First-principles data

| Crystal | Space group | System | expt. | Functional | Remark | Result |
|---|---|---|---|---|---|---|
| HgCdO2 | Cm, #8 | - | - | DFT (r2SCAN) | - | calculated direct gap E_g^dir 0.76 eV |
| Zr2V3Ni | P6_3/mmc, #194 | - | - | DFT (r2SCAN) | - | atomic volume 15.8 Å3/atom |
| Cs3RhTl4 | Cccm, #66 | - | - | DFT (r2SCAN) | - | atomic volume 39.1 Å3/atom |
| K2NiF4 | I4/mmm | - | volume = 14.99 Å³/atom (diffraction) | DFT (r2SCAN) | - | atomic volume 14.9 Å3/atom |
| Gd2O3 (gadolinium oxide) | Fddd, #70 | - | - | DFT (PBE) | - | largest site-resolved magnetic moment 6.78 μB; μ_0M_s 0.00 T; energy gain of the FM state over the most stable alternative spin configuration -10 meV per magnetic atom |
| Sr2ScO4 | I4/mmm, #139 | - | - | DFT (r2SCAN) | - | ρ_calc 4.49 g/cm^3; energy relative to competing phases 109 meV per atom; cohesive energy (E_coh) 5.72 eV atom⁻¹; D(E_F) 0.59 per eV per atom |
| Ba2AuN | P-3m1, #164 | - | - | hybrid DFT (HSE06) | - | calculated direct gap E_g^dir 0.91 eV |
| SrTiF4 | I41/amd | - | - | PET-OMat, harmonic (on a structure that the potential relaxed and DFT didn't) | - | frequency of the softest zone-centre optic mode with a machine-learning interatomic potential (negative when imaginary) -70 cm-1; MLIP highest zone-center phonon frequency without the non-analytical correction 393 cm-1; phonon ω_min over cell-doubling q (ML potential, < 0 if imaginary) 45 cm-1; imaginary soft-mode frequency from an ML potential (most negative value, 0 if none) -70 cm-1; maximum phonon frequency (machine-learning potential) 393 cm-1 |
| CsSnIO6 | P312, #149 | - | - | DFT (r2SCAN) | - | net magnetization 0.00 μB per atom |
| CuMn2O6 | P-31m | - | - | DFT (r2SCAN) | - | largest site-resolved magnetic moment 2.27 μB; μ_0M_s 0.42 T; magnitude of the spin polarisation P at the Fermi energy 100 % |
| La5B2N6 | C2/m, #12 | - | - | DFT (r2SCAN) | - | net magnetization 0.00 μB per atom |
| CeAu2Sn | Fm-3m, #225 | - | - | DFT (r2SCAN) | - | net magnetization 0.00 μB per atom |
| Ge(TeO3)2 | P2_1, #4 | - | - | DFT (PBE) | - | ρ_calc 5.17 g/cm^3; energy relative to competing phases 41 meV per atom; cohesive energy (E_coh) 4.19 eV atom⁻¹ |
| AgScSe2 | I4_1md, #109 | - | - | hybrid DFT (HSE06) | - | calculated band gap E_g 1.04 eV |
| β-technetium trichloride | - | - | - | r2SCAN+rVV10 | - | layer exfoliation energy 15.4 meV Å⁻² |
| Sr3CoPtO5 | C2/c | - | - | r2SCAN+U | - | largest site-resolved magnetic moment 2.47 μB; μ_0M_s 0.00 T; energy gain of the FM state over the most stable alternative spin configuration -1 meV per magnetic atom |
| Pb2CuGe2O7 | C2/c, #15 | - | - | DFT (r2SCAN) | the magnetic order is undecided | net magnetization 0.08 μB per atom |
| NiFe2O4 | Pmma | - | - | DFT (r2SCAN) | - | atomic volume 10.4 Å3/atom |
| KHgBi | P-6m2, #187 | - | - | r2SCAN+rVV10 | - | ρ_calc 6.75 g/cm^3; energy relative to competing phases 26 meV per atom; cohesive energy (E_coh) 1.74 eV atom⁻¹; D(E_F) 0.066 per eV per atom |
| ScMg2NiAl2 | Cmcm, #63 | - | - | DFT (PBE) | - | ΔH_f -0.38 eV atom⁻¹ |
| ErCuS2 | Pnma | - | - | DFT (r2SCAN) | 4f moments left out | net magnetization 0.00 μB per atom |
| KNa2Bi | Fm-3m, #225 | - | - | r2SCAN+rVV10 | - | net magnetization 0.00 μB per atom |
| CaPb3Se4 | Pm-3m, #221 | metal: Ca | - | r2SCAN+rVV10 | - | reduction potential vs. Ca 1.67 V; theoretical Ca capacity of the first reduction plateau 165 mAh/g; upper limit of the electrochemical stability window vs. Ca 2.34 V; Q_ox (first step, Ca extraction) 55 mAh/g |
| Cs6Ti2S9 | Pm, #6 | - | - | r2SCAN+rVV10 | - | calculated direct gap E_g^dir 1.44 eV |
| MnTaN2 | Cmcm, #63 | - | - | DFT (r2SCAN) | - | largest site-resolved magnetic moment 3.44 μB; μ_0M_s 0.00 T; magnitude of the spin polarisation P at the Fermi energy 0.0 %; energy gain of the FM state over the most stable alternative spin configuration -47 meV per magnetic atom |
| HgTe | Pnma | - | HgTe (zincblende, F-43m): density = 8.1 g/cm³ (300 K) | r2SCAN+D4 | - | ρ_calc 8.14 g/cm^3; energy relative to competing phases 80 meV per atom |
| BiTaO4 (bismuth tantalate) | Cmc2_1, #36 | - | BiTaO4 (P-1): band gap = 2.77 eV (powder, UV-visible diffuse reflectance); BiTaO4 (phase not stated): density = 9.149 g/cm³ (from XRD lattice parameters) | hybrid DFT (HSE06) | - | calculated direct gap E_g^dir 4.44 eV; ρ_calc 8.96 g/cm^3; energy relative to competing phases 21 meV per atom |
| RbTl4Cl5 | P2_1, #4 | ISPIN = 1 | - | r2SCAN+rVV10 | - | ρ_calc 5.74 g/cm^3; cohesive energy (E_coh) 3.07 eV atom⁻¹ |
| NiMnSe2 | R3m | - | - | r2SCAN+rVV10 | - | ρ_calc 5.24 g/cm^3; energy relative to competing phases 120 meV per atom; cohesive energy (E_coh) 3.96 eV atom⁻¹; D(E_F) 0.45 per eV per atom |
| Cr2SiO7 | P1, #1 | - | - | r2SCAN+U | - | ΔH_f -2.06 eV atom⁻¹ |
| MgIrB | P6_222, #180 | element: Mg | - | PET-MAD, harmonic (on a structure that the potential relaxed and DFT didn't) | - | frequency of the softest zone-centre optic mode with a machine-learning interatomic potential (negative when imaginary) -6 cm-1; MLIP highest zone-center phonon frequency without the non-analytical correction 694 cm-1; phonon ω_min over cell-doubling q (ML potential, < 0 if imaginary) -8 cm-1; imaginary soft-mode frequency from an ML potential (most negative value, 0 if none) -8 cm-1; maximum phonon frequency (machine-learning potential) 718 cm-1 |
| YFe3Rh2 | P6/mmm, #191 | - | - | DFT (PBE) | - | net magnetization 0.00 μB per atom |